Formula & Symmetry & Case & measured & Theory & Remark & Theoretical bandgap energy [eV] \\
\hline
orthorhombic ZrLi₂K₂Te₄ & C222 & - & - & DFT (LDA) & - & 1.2 \\
hexagonal NbCsS₂ & P6̄m2 & - & - & hybrid DFT (HSE06) & - & 0.6 \\
Sr2MgZn & R3m & - & - & hybrid DFT (HSE06) & - & 0.0 \\
orthorhombic AlInAsSb & Pmm2 & biaxially strained by -3.6% in the (100) plane & - & QSGW & doubtful: the k-mesh, or the interpolation on it, may be too coarse & 1.1 \\
Ca4TaNbAs6 & C2 & - & - & MGGAC & - & 0.0 \\
trigonal WSSe & P3̄m1 & - & WSSe (P3m1): optical gap 1.9 eV (film, 1 layer, 0 K, photoluminescence) & HSE06+D3(BJ) & - & 1.4 \\
MgTi2W & P4/mmm & - & - & HISS & - & 0.0 \\
orthorhombic MgBaO₂ & Pmma & - & - & B1WC & - & 0.8 \\